Computed values

Crystal & Space group & Case & observed & Functional & Remark & Result \\
\hline
Zr$_{3}$S$_{3}$Se$_{2}$Te & No. 8 & (001) in-plane biaxial strain of -0.75% & - & rVV10 & - & V/N 25.6 Å³/atom \\
Zr$_{2}$PdGe & No. 123 & - & - & r2SCAN & - & (ρλ)_ab 8.172 10⁻¹⁶ Ω m²; product of resistivity and electron mean free path along the c direction 18.85 10⁻¹⁶ Ω m² \\
CsRb$_{2}$I$_{3}$ & No. 164 & - & - & HSE06 & - & V/N 54.2 Å³/atom \\
Ag$_{2}$ZnGa & No. 69 & - & - & SCAN & - & calculated energy gap 0.00 eV \\
Cu$_{3}$In$_{2}$GaO$_{6}$ & No. 12 & - & - & LDA & doubtful: it includes the strain energy of another functional's geometry & ΔH$_{f}$ -1.36 eV per atom \\
Sn$_{7}$Ge$_{3}$PbSi & No. 156 & at 1.5 GPa & - & PBEsol & - & DOS near E$_{F}$ (about ±0.4 eV) 0.103 states/eV per atom \\
HfV$_{3}$C$_{2}$N$_{2}$ & No. 47 & - & - & r2SCAN & - & DOS near E$_{F}$ (about ±0.2 eV) 0.557 states/eV per atom \\
α-sodium tetrahydroborate & No. 216 & - & NaBH4 (cubic, Fm-3m): refractive index = 1.542 (at 589 nm) & HSE06+BSE & - & E$_{b}$ (lowest direct exciton) 1.363 eV; optical gap (lowest bright exciton) 6.645 eV; n at 589 nm including e–h interaction 1.775 \\
Mg$_{3}$HgTe$_{4}$ & No. 215 & at 6 GPa & - & HSE06 & - & lattice constant a 6.228 angstrom; ρ 5.387 g/cm3; average nearest-neighbor distance 2.689 angstrom; shortest Mg nearest-neighbour distance 2.681 angstrom; distance from magnesium to the furthest atom in its first coordination sphere 2.681 angstrom; relative change in volume ΔV/V$_{0}$ -11.51 % \\
LaEr$_{2}$NC$_{2}$ & No. 164 & - & - & MACE-MPA-0 (machine-learned potential) & - & bulk modulus 102 GPa \\
SbTaO$_{4}$ & No. 88 & - & SbTaO4 (stibiotantalite, Pna21): density = 7.46 g/cm³ & r2SCAN & - & ρ 8.000 g/cm3; average nearest-neighbor distance 1.963 angstrom; lattice constant a 5.244 angstrom; lattice parameter c 11.07 angstrom; ⟨d⟩ from the Sb site to its 8 NNs 2.389 angstrom \\
BaSrZnTeO6 & Cm & - & - & r2SCAN & - & V/N 13.1 Å³/atom \\
NbRu5Al4 & P4/mmm & - & - & r2SCAN & - & softest optical mode frequency at q = 0 (negative if unstable) 76.06 cm⁻¹ \\
magnesium antimonate & No. 162 & - & MgSb2O6 (P42/mnm): volume = 10.97 Å³/atom (diffraction) & SevenNet-0 (machine-learned potential) & - & V/N 12.0 Å³/atom \\
CdSn$_{4}$Te$_{5}$ & No. 139 & - & - & rMS-RPBEl & - & V/N 31.2 Å³/atom \\
Sr$_{6}$Ca$_{2}$N$_{4}$Se & No. 160 & - & - & HSE06 & - & ΔH$_{f}$ -0.75 eV per atom \\
Sc2CH2 & P-3m1 & - & - & r2SCAN+D3(BJ) & - & ΔH$_{f}$ -0.81 eV per atom \\
antifluorite rubidium telluride & No. 225 & - & a = 8.49 Å (powder); Rb2Te (phase not stated): density = 3.62 g/cm³ (pycnometric) & r2SCAN & - & ρ 3.163 g/cm3; average nearest-neighbor distance 3.706 angstrom; lattice constant a 8.558 angstrom; ⟨d⟩ from the Te site to its 8 NNs 3.706 angstrom \\
Mo$_{3}$S$_{2}$Te$_{4}$ & No. 156 & - & - & rVV10 & - & ρ 6.736 g/cm3; average nearest-neighbor distance 2.635 angstrom; lattice constant a 3.466 angstrom; lattice parameter c 20.43 angstrom; mean first-shell distance at the Mo site 2.607 angstrom \\
Cu2Sb-type manganese aluminum germanide & No. 129 & - & band gap = 0 eV (metallic, no gap) & AM05 & - & calculated energy gap 0.00 eV \\
TaAgCo$_{2}$ & No. 123 & - & - & r2SCAN & - & ρ 12.28 g/cm3; average nearest-neighbor distance 2.577 angstrom; lattice constant a 3.059 angstrom; lattice parameter c 5.877 angstrom; ⟨d⟩ from the Co site to its 12 NNs 2.731 angstrom \\
HfTaIn$_{4}$ & No. 123 & - & - & HSE03 & - & DOS near E$_{F}$ (about ±0.4 eV) 0.405 states/eV per atom; ΔE$_{mix}$ vs. P4/mmm HfIn$_{2}$ and P4/mmm TaIn$_{2}$ -3.518 meV/atom \\
thortveitite (Sc2Si2O7) & C2/m & -1.5% biaxial strain in the (100) plane & - & DD-RSH-CAM & - & calculated minimum vertical band gap 8.885 eV \\
AlBN$_{2}$ & No. 156 & at 5 GPa & - & HSE06 & - & calculated energy gap 5.58 eV \\